Calculated properties

PET-MAD-S 1.6 (machine-learned potential) predicts that Zn₂SSe (space group Pmn2₁, No. 31) has a cell volume per atom of 21 A^3/atom. PBE gives HfZr₂O₆ (space group Immm, No. 71) a cell volume per atom of 11 A^3/atom. PBEsol predicts that LaBiFe₂O₆ (space group R32, No. 155) ((0001) biaxial strain, ε = -1.6%) has a density of states N(E) averaged over approximately E_F ± 0.2 eV of 0.565 states/eV per atom, a spin polarization around the Fermi energy of -60.95 %, a highest spin magnetic moment among all atomic sites of 2.548 μB and a mean in-plane normal stress in the tension-positive convention of -4.627 GPa. r2SCAN gives FeCo3Pd2 (space group P3m1) (remark: doubtful: it includes the strain energy of another functional's geometry) an enthalpy of formation of 0.1 eV per atom. PBE+U gives K₃PdMnO₄ (space group Cmcm, No. 63) a cell volume per atom of 18 A^3/atom. PBE+rVV10L+U predicts that Na₅Cl₃Br₂ (space group Immm, No. 71) (at the lattice parameters of Ag₅Cl₃Br₂) has a calculated band gap of 4.6 eV. PBE gives InAl₃P₂As₂ (space group Pm, No. 6) ((001) biaxial strain, ε = +0.8%) a frequency of the lowest Γ-point optical mode (negative values denote imaginary frequencies) of 52.11 cm⁻¹. PET-MAD-S 1.6+D3(BJ) (machine-learned potential) predicts that AlSb (space group F-43m) has a cell volume per atom of 29 A^3/atom. Measurements on AlSb (F-43m) find a volume of 28.86 Å³/atom (diffraction). LDA gives NiBr₂ (space group P-3m1, No. 164) (under 3 GPa) a total magnetic moment per atom of 0.7 μB per atom. WC predicts that AgTe2Se (space group I4/mmm) (-3% uniaxial strain along [001]) has a cell volume per atom of 25 A^3/atom. PBEsol gives Cu2O (space group Pn-3m) (-2% uniaxial strain along [110]) a calculated band gap of 0.5 eV. Experimentally, unstrained Cu2O (cuprite, Pn-3m) has a band gap of 2.2 eV. LDA gives TaNbCN (space group R-3m, No. 166) (ordering with R-3m symmetry, 12% of pairs unlike) (remark: doubtful: it includes the strain energy of another functional's geometry) an energy measured from that of the R-3m ordering with an unlike-pair fraction of 25% of 1.571 meV atom⁻¹. LDA gives AuInBr₄ (space group C2/m, No. 12) (remark: doubtful) a directionally averaged hole effective mass (harmonic mean) of 1.433 m_e. PBE gives Ru5Pt3 (space group Pmm2) a frequency of the lowest Γ-point optical mode (negative values denote imaginary frequencies) of 69.43 cm⁻¹. r2SCAN gives AgCrHfS₄ (space group P2/m, No. 10) a highest spin magnetic moment among all atomic sites of 2.752 μB. PBEsol gives cubic CsPbBr₃ (space group Pm-3m, No. 221) a K_0 of 21 GPa. When CsPbBr3 (orthorhombic perovskite, Pnma) is measured, the bulk modulus is 17.5 GPa (300 K, high-pressure synchrotron powder XRD).